orthorhombic O6 Pb2 Sn1 Zr1 (Pmm2, #25), -1.5% uniaxial strain parallel to [100]
functional: r2SCAN meta-GGA
harmonic average of the effective mass of holes over crystal directions: 0.898 m_0
strain energy Es: 2.385 meV/atom
σ (uniaxial, tension positive): -3.321 GPa

monoclinic Cd1 Mg1 O4 Sn2 (Pm, #6), under 12 GPa pressure
functional: HSE06@PBE
calculated energy band gap: 0.9 eV

trigonal In2 N3 Sb3 Sc4 (P3m1, #156)
functional: DFT-LDA
average DOS within approximately ±0.4 eV of the Fermi level: 0.452 states/eV per atom

Mo1 S2, freestanding sheet, with the lattice vectors of MoSe₂
functional: DFT (PBE)
CBM depth below vacuum: 5.0 eV

monoclinic Bi1 Mn1 S3 (C2/m, #12), +2.25% (010) biaxial strain
functional: DFT-LDA
me*: 0.52 m_0

rhombohedral Hg1 Pb3 S4 (R-3m, #166)
functional: PET-MAD-S 1.6 (machine-learned potential)
volume: 25 Å3/atom

monoclinic Cd1 Mn1 Se2 (Cm, #8), +2.25% uniaxial strain parallel to [001]
functional: r2SCAN meta-GGA
highest spin moment of any atom: 4.234 μ_B

tetragonal Al1 Nb1 O4 (P-4m2, #115)
functional: WC
E_form: -2.7 eV/atom

orthorhombic Ag2 Br3 Cl3 Cs2 (Fmm2, #42)
functional: r2SCAN+D3(BJ)
remark: doubtful: it includes the strain energy of another functional's geometry
E_form: -1.3 eV/atom

FePt2Li (P4/mmm)
functional: MACE-MPA-0 (machine-learned potential)
remark: not the ground state
lowest zone-center optical phonon frequency (negative if imaginary): 103.5 cm-1

B2 YZn (Pm-3m, #221)
functional: DFT (PBEsol)
Debye temperature derived from elastic moduli: 290.3 K
lab value: Debye temperature = 307 K (from the elastic constants, on a single crystal)

RbSrMnO3 (Cmce)
functional: r2SCAN meta-GGA
highest spin moment of any atom: 3.630 μ_B

hexagonal In1 Nb1 S4 (P-6m2, #187)
functional: optB86b-vdW
average DOS within approximately ±0.2 eV of the Fermi level: 0.969 states/eV per atom

TiWSi4 (F222)
functional: DFT-LDA
average DOS within approximately ±0.2 eV of the Fermi level: 0.341 states/eV per atom

ilmenite TiNiO₃
functional: MACE-MPA-0 (machine-learned potential)
volume: 10 Å3/atom
lab value: volume = 10.11 Å³/atom (diffraction)

orthorhombic Cu1 Ge2 Ni1 (Pnnm, #58)
functional: DFT (PBEsol)
E_form: -0.2 eV/atom